Calculations on NbSe2 (space group P63mc) (+0.5% uniaxial strain along [11-20]) with BEEF-vdW yield an average DOS within approximately ±0.4 eV of the Fermi level of 0.748 states/eV per atom. Calculations on HfS$_{5}$TeW$_{2}$ (space group P3m1) with r²SCAN yield an average DOS within approximately ±0.2 eV of the Fermi level of 0.154 states/eV per atom. With GGA-PBEsol, we obtain for CoTi2S4 (space group C2/m) (at 2 GPa) an average DOS within approximately ±0.2 eV of the Fermi level of 0.562 states/eV per atom. Calculations on Ag$_{3}$NO$_{3}$Se (space group R3c) (+1% uniaxial strain along [1-100]) with r²SCAN yield an average volume per atom of 14.9 A^3/atom. Calculations on CdGeO$_{8}$Zn$_{5}$ (space group Immm) (on the lattice of Zn5CdSnO8) with HSE06 yield an average nearest-neighbor distance of 2.056 Å and an average distance from the Ge site to its 6 nearest neighbors of 1.920 Å. Calculations on Cd$_{5}$OS$_{4}$ (space group I$\bar{4}$m2) with MACE-MPA-0 (machine-learned potential) yield a formation enthalpy of -0.72 eV/atom. Calculations on rock-salt tin(II) sulfide with HSE06 yield an average volume per atom of 24.3 A^3/atom. In the lab, SnS (Fm-3m) shows a volume of 24.39 Å³/atom (diffraction). Calculations on the lithium tantalum selenide LiTaSe$_{3}$ (space group Pnma) with GGA-PBEsol (remark: without LO-TO splitting) yield an ω$_{max}$(Γ) of 424 1/cm. With HSE06, we obtain for the hafnium tungsten titanium silicide HfWTi$_{2}$Si$_{4}$ (space group Pmm2) (at 3 GPa) a theoretical band gap of 0.00 eV. With HSE06, we obtain for CuGe$_{2}$P$_{3}$ (space group Cc) (at 1 GPa) a theoretical lowest direct bandgap of 1.184 eV. Experimentally, CuGe2P3 (E1, F-43m) at ambient pressure has an optical gap of 0.9 eV (powder, 300 K, diffuse reflection). With r2SCAN-L, we obtain for Cd$_{7}$HgS$_{6}$Se$_{2}$ (space group P3m1) a hole effective mass (harmonic mean over directions) of 0.343 mₑ. Calculations on BiSb$_{2}$Y$_{3}$ (space group P$\bar{3}$m1) with HSE06 yield an average DOS within approximately ±0.4 eV of the Fermi level of 0.105 states/eV per atom. With HSE06, we obtain for the Mo-Al compound Mo$_{2}$Al$_{3}$ (space group I4/mmm) (+2.4% biaxial strain in the (001) plane) an average DOS within approximately ±0.2 eV of the Fermi level of 0.290 states/eV per atom, an energy relative to the unstrained structure of 16.35 meV per atom and an average in-plane stress (σ$_{xx}$ + σ$_{yy}$)/2 (tensile > 0) of 6.888 GPa. With SevenNet-0 (machine-learned potential), we obtain for the cadmium osmium bromide CdOsBr$_{6}$ (space group R$\bar{3}$) a C44 of 7.40 GPa, a ν$_{VRH}$ of 0.292, a longitudinal sound speed in the polycrystalline material of 2.155 km s⁻¹, an isotropic aggregate V$_{S}$ of 1.168 km s⁻¹ and an elastic Debye temperature θ$_{D}$ of 124.8 K. With LDA, we obtain for the Ba-Cu compound Ba$_{3}$Cu (space group Cmmm) (on the lattice of Ba3Ni) an average DOS within approximately ±0.2 eV of the Fermi level of 1.361 states/eV per atom and an average band velocity magnitude at E$_{F}$ of 2.204 10⁵ m/s. With PBEsol+DMFT, we obtain for RuCrCoGa (space group F-43m) a long-time d-shell moment in the paramagnet (maximum over sites) of 2.165 μ_B and a maximum equal-time d-shell moment of 2.766 μ_B.